| Crystal | Space group | System | Method | Remark | Calculated band gap [eV] | expt. |
|---|---|---|---|---|---|---|
| InOBr | Pmmn, No. 59 | - | HSE06+D3(BJ) | - | 3.43 | - |
| Pb₂RbCsBr₆ | P4/mmm, No. 123 | sheared by +1.2% between the [110] and [001] axes | DD-RSH-CAM | doubtful: the k-points may have missed a band edge, or a crossing of bands | 2.93 | - |
| C₁₄H₁₈Cu₂Cl₄N₂ | C2/m, No. 12 | - | HISS | - | 1.70 | - |
| Al₂Na₂As₃ | P2₁/c, No. 14 | biaxially strained by -1.2% in the (010) plane | r²SCAN | - | 1.50 | - |
| AgTeS2 | Pmn21 | at 4 GPa | HSE06 | - | 0.00 | - |
| Lu₂C | P3̄m1, No. 164 | in the Sc₂C lattice | PBEsol+SOC | - | 0.00 | - |
| Zr₂S₃ | C2/m, No. 12 | [100] axis strained uniaxially by -0.75% | r²SCAN | - | 0.00 | - |
| CCl₃F | Pnma, No. 62 | - | r2SCAN+D3(BJ) | - | 5.22 | - |
| HgAsP | C2 | -3.6% uniaxial strain along [010] | HSEsol | - | 0.00 | - |
| C₅H₅Br₂N | Pca2₁, No. 29 | at p = 4.5 GPa | GW (G0W0@r2SCAN) | - | 4.37 | - |
| AlCu₄Ag₂ | Imm2, No. 44 | - | PBEsol | - | 0.00 | - |
| FeHgO | C2/m | no spin | HSE06 | - | 0.00 | - |
| AlCu₂Sr₂ | R3̄m, No. 166 | biaxially strained by +2.4% in the (0001) plane | OFR2 | - | 0.00 | - |
| C₂₀H₁₀N₂ | P1̄, No. 2 | at p = 2 GPa | HSE06+D3 | - | 1.40 | - |
| Al₂In₂P₃Sb | Cm, No. 8 | in the Ga₂Al₂P₃Sb lattice | LAK | - | 0.88 | - |
| MgC₂ | P4₂/mnm, No. 136 | biaxially strained by -0.75% in the (110) plane | r2SCAN50 | - | 6.46 | - |
| Al4Si3GeO14 | R-3m | - | evGW@r2SCAN | - | 5.89 | - |
| Pd₅Mn | Amm2, No. 38 | [100] axis strained uniaxially by +0.75% | r²SCAN | - | 0.00 | - |
| SnCr₆P | Pm3̄, No. 200 | - | HSE06 | - | 0.00 | - |
| CuLaO₃ | Pm3̄m, No. 221 | at p = 16 GPa | GW (G0W0@PBEsol) | - | 0.00 | - |
| cubic SnK₂Cl₆ | - | - | HSE03 | - | 3.51 | - |
| USn | R-3m | +0.8% uniaxial strain along [0001] | HSE06 | doubtful: it relaxed to a cell whose proportions differ from the given one's by over 8% | 0.00 | - |
| ordered Mg₀.₅Zn₀.₅Se | Aem2, No. 39 | - | CAM-B3LYP | - | 5.63 | - |
| Y₃Si | Pm3̄m, No. 221 | - | HSE06 | - | 0.00 | - |
| Ruddlesden–Popper Ta₂SrK₂O₇ | - | [110] axis strained uniaxially by -1% | rev-vdW-DF2 | - | 2.14 | Ta2SrK2O7 (I4/mmm): optical gap 3.8 eV (roughly, at an unstated temperature, by diffuse reflectance, on a powder) |
| Cd2Zn3Ga3 | R32 | - | r²SCAN | - | 0.00 | - |
| NiCuTi₄ | P4/mmm, No. 123 | - | HSE06 | - | 0.00 | - |
| Zr3SSe2Te3 | P3m1 | - | HSE06 | doubtful | 0.27 | - |
| AgNa₅As₂S₈ | Pm, No. 6 | - | HSE06 | - | 2.89 | - |
| Ir₇Ni | I4/mmm, No. 139 | - | HSE06 | - | 0.00 | - |
| Ta₂Nb₄As₃Bi₃ | Cm, No. 8 | biaxially strained by -3% in the (100) plane | PBEsol | - | 0.00 | - |
| SnInPS₆ | R3, No. 146 | - | PBEsol | - | 0.69 | - |